crystal  symmetry  case  experiment  method  remark  result
HfTi2Te6  P-31m  -3% (0001) biaxial strain, out-of-plane dimension fixed  -  rVV10  -  computed band-gap energy 0.00 eV
CaScZn4  Pmmm  +1% (001) biaxial strain  -  PET-MAD-S 1.6 (machine-learned potential)  -  ΔE vs. the undeformed cell 1.373 meV per atom; direction-averaged in-plane stress σ_ip (positive for tension) 1.159 GPa
Si7C  Pmm2  at the lattice parameters of Ge7C  -  r2SCAN  without LO-TO splitting  highest-frequency Γ mode without LO–TO splitting 619 cm⁻¹
SrMgPdGe2  I-4m2  -  -  PBEsol  -  lowest q = 0 optical phonon frequency ν_opt (minus sign if imaginary) 87.52 cm⁻¹
Sc2Hf2O7  C2/m  -  -  DD-r²SCANH  -  computed E_g (direct) 7.375 eV
MnFeCoNi  I-4m2  -  -  HSE06  doubtful: it relaxed to a cell whose proportions differ from the given one's by over 8%  computed band-gap energy 0.00 eV
CuAl  Pm-3m  +2.4% biaxial strain in the (001) plane  unstrained CuAl (body-centered orthorhombic): band gap = 0 eV (metallic, no gap)  LDA  -  computed band-gap energy 0.00 eV
Lu3GeSe2  Immm  at the lattice parameters of Sc3GeSe2  -  PBEsol  without LO-TO splitting  highest-frequency Γ mode without LO–TO splitting 237 cm⁻¹
NaCuHgHfSSe3  P1  -  -  MS2  doubtful: it includes the strain energy of another functional's geometry  enthalpy of formation -0.71 eV/atom
Be4Te3Se  Amm2  +3% (010) biaxial strain  -  HSE06  -  lowest q = 0 optical phonon frequency ν_opt (minus sign if imaginary) 34.69 cm⁻¹
Cd3Mg2Se5  R3m  strained +2.4% in shear between [1-100] and [11-20]  -  r2SCAN  -  computed band-gap energy 1.47 eV
FeAu3  Pmmn  -  FeAu3 (alloy, Fm-3m): saturation moment per atom = 0.725 μB  LDA  -  net magnetization 0.80 μB per atom
Cd3SnSe4  I-42m  -1% uniaxial strain along [100]  -  LDA  -  computed E_g (direct) 1.603 eV
GaAlO3  R3m  under an applied pressure of 1 GPa  -  PET-MAD-S 1.6+D3(BJ) (machine-learned potential)  -  directionally averaged lattice thermal conductivity κ_L at room temperature 6.403 W m-1 K-1; in-plane (⊥ c) lattice thermal conductivity at room temperature 5.665 W m-1 K-1; c-axis component of the lattice thermal conductivity tensor at room temperature 7.879 W m-1 K-1; directionally averaged lattice thermal conductivity at room temperature without isotope scattering 6.425 W m-1 K-1
BP  P4_2/mnm  -  BP (zinc blende, F-43m): highest zone-centre phonon = 794 cm⁻¹ (300 K, Raman scattering)  BLYP  without LO-TO splitting  highest-frequency Γ mode without LO–TO splitting 815 cm⁻¹
Ti2WIn  P4/mmm  ε_[110] = +1%, uniaxial  -  PBEsol  -  density of electronic states g(E) within roughly 0.2 eV on either side of the Fermi level 0.656 states/eV per atom; mean Fermi velocity ⟨v_F⟩ 3.371 10⁵ m/s; ΔE vs. the undeformed cell 1.001 meV per atom; uniaxial stress σ (positive in tension) 2.007 GPa
MoSiGe  P3_212  +1.5% (0001) biaxial strain  -  r2SCAN  without LO-TO splitting  highest-frequency Γ mode without LO–TO splitting 358 cm⁻¹
Sr4CdHgP2As2  Pm  -  -  PBEsol  -  enthalpy of formation -0.84 eV/atom
RhPt  R-3m  -  -  PBEsol  -  density of electronic states g(E) within roughly 0.2 eV on either side of the Fermi level 1.610 states/eV per atom; mean Fermi velocity ⟨v_F⟩ 3.969 10⁵ m/s
Sb4GaNAs4  I-4  at the lattice parameters of In4GaNAs4  -  PBEsol  -  density of electronic states g(E) within roughly 0.2 eV on either side of the Fermi level 0.434 states/eV per atom
Si2CN4  Aea2  -1% (001) biaxial strain  -  EV93  -  computed E_g (direct) 4.813 eV
In2AlGaSbAs3  Cm  -  -  SevenNet-0+D3(BJ) (machine-learned potential)  -  bulk elastic modulus 54 GPa
BaLaS2F  P4/nmm  -  -  r²SCAN+SOC  -  enthalpy of formation -2.96 eV/atom
In3Ga5N8  P3m1  -  -  LDA  -  computed E_g (direct) 0.367 eV
TaRuBi  F-43m  -  -  r2SCAN  -  V/N 20.6 Å3/atom
CsRbTlInO4  P2/m  -  -  r2SCAN  -  V/N 16.9 Å3/atom
MgNi2Ga  P4/mmm  -  -  HSE06  -  C13 111.0 GPa; C33 123.7 GPa; C44 87.03 GPa; Poisson's ratio ν_H in the Hill approximation 0.351
Ba4SbCl5  Immm  -  -  evGW@r²SCAN  -  computed E_g (direct) 3.113 eV
TaNb3AsSb3  Pmm2  -  -  r2SCAN  -  V/N 20.4 Å3/atom
AlGa3N2Sb2  P3m1  -  -  r2SCAN  -  enthalpy of formation -0.07 eV/atom
Y6WO12  R-3  -3% biaxial strain in the (11-20) plane  -  HISS+SOC  -  computed E_g (direct) 5.091 eV
Mg2Hg2Se3Te  R3m  -  -  PET-OMAD-S (machine-learned potential)  -  V/N 29.1 Å3/atom